| Formula | Space group | Case | experiment | Functional | Remark | Calculated energy band gap [eV] |
|---|---|---|---|---|---|---|
| Hf3V2CN4 | P3m1 | - | - | DFT-PBEsol | - | 0.00 |
| CuTiZr<sub>2</sub> | P4/mmm, tetragonal | biaxially strained by +2% in the (100) plane | - | hybrid DFT (HSE06) | - | 0.00 |
| AgYSi | P6<sub>3</sub>mc, hexagonal | at the lattice parameters of YAgGe | - | HSEsol | - | 0.00 |
| YLi<sub>2</sub>SbTe<sub>2</sub>Se<sub>2</sub> | P2/m, monoclinic | - | - | r2SCAN+D3(BJ)-ATM | - | 0.89 |
| RuIrTiGe | I-4m2, tetragonal | - | - | DFT-PBEsol | - | 0.00 |
| In<sub>2</sub>SrO<sub>4</sub> | P2<sub>1</sub>/m, monoclinic | - | In2SrO4 (orthorhombic, Pnma): band gap 3.67 eV (powder, diffuse reflectance) | r2SCAN0 | - | 4.73 |
| CuScMg | Cmcm, orthorhombic | at the lattice parameters of MgScPt | - | HISS | - | 0.00 |
| Fr2AsCl5 | I4mm | +1.5% biaxial strain in the (001) plane, other dimensions held | - | r2SCAN+SOC | - | 3.55 |
| Pd<sub>3</sub>Mg<sub>2</sub>Sb | P-3m1, trigonal | biaxially strained by +1.2% in the (0001) plane | - | HSEsol | - | 0.00 |
| Pt<sub>2</sub>ZrS<sub>4</sub>Se<sub>2</sub> | Cm, monoclinic | - | - | SCAN | doubtful: the cells may differ in a second way, such as a distortion that only some of them made, so their differences needn't come from the stated change | 1.03 |
| Ni2AuSn2 | P3m1 | - | - | DFT-PBEsol | - | 0.00 |
| Ge3N4 | P31c | +2.4% biaxial strain in the (11-20) plane | - | hybrid DFT (HSE06) | - | 3.50 |